DFT results

formula  space group  case  functional  result  experiment
chalcopyrite MgSiN₂  -  +4.5% strain applied along the [110] axis  PET-OMat-S (machine-learned potential)  direction-averaged lattice contribution to the thermal conductivity at 300 K 38.57 W/m-K; κ_lat ⊥ c at 300 K 41.33 W/m-K; lattice contribution to the c-axis thermal conductivity at 300 K 33.05 W/m-K; average lattice thermal conductivity of the isotopically pure crystal at 300 K 40.34 W/m-K  unstrained MgSiN2 (Pna21): thermal conductivity 23 W/(m K) (polycrystal, 300 K), thermal conductivity 23 W/(m K) (ceramic, 300 K)
BaZnO₂  Cmcm, No. 63  -  r²SCAN  direction-averaged lattice contribution to the thermal conductivity at 300 K 4.953 W/m-K; average lattice thermal conductivity of the isotopically pure crystal at 300 K 4.983 W/m-K  -